First-principles data

## Ru-Au-Ga compound Ru₂AuGa₄ (I4/mmm)
DFT (r2SCAN) results
ΔEf: -0.18 eV/atom

## RbCsPdC₂ (rubidium cesium palladium carbide) (P3m1)
DFT (r2SCAN) results
ΔEf: -0.09 eV/atom

## MnAu5 (Cmmm)
DFT (LDA) results
remark: doubtful: it includes the strain energy of another functional's geometry
ΔEf: 0.09 eV/atom

## CuAlSSe (Cc)
rSCAN results
remark: doubtful: it includes the strain energy of another functional's geometry
ΔEf: -0.88 eV/atom

## geikielite (magnesium titanium trioxide) (R3̄)
WC results
ΔEf: -3.11 eV/atom
experiment: formation enthalpy -1572 kJ/mol (powder, 298 K, quoted from thermochemical tables)

## ScRhS (scandium rhodium sulfide) (F4̄3m)
DFT (PBEsol) results
ΔEf: -1.08 eV/atom

## Nb-Ir compound NbIr (P4/mmm)
DFT (r2SCAN) results
ΔEf: -0.59 eV/atom

## Ba-Sr-Ga-Al compound BaSrGa₂Al₂ (P4mm)
DFT (LDA) results
ΔEf: -0.42 eV/atom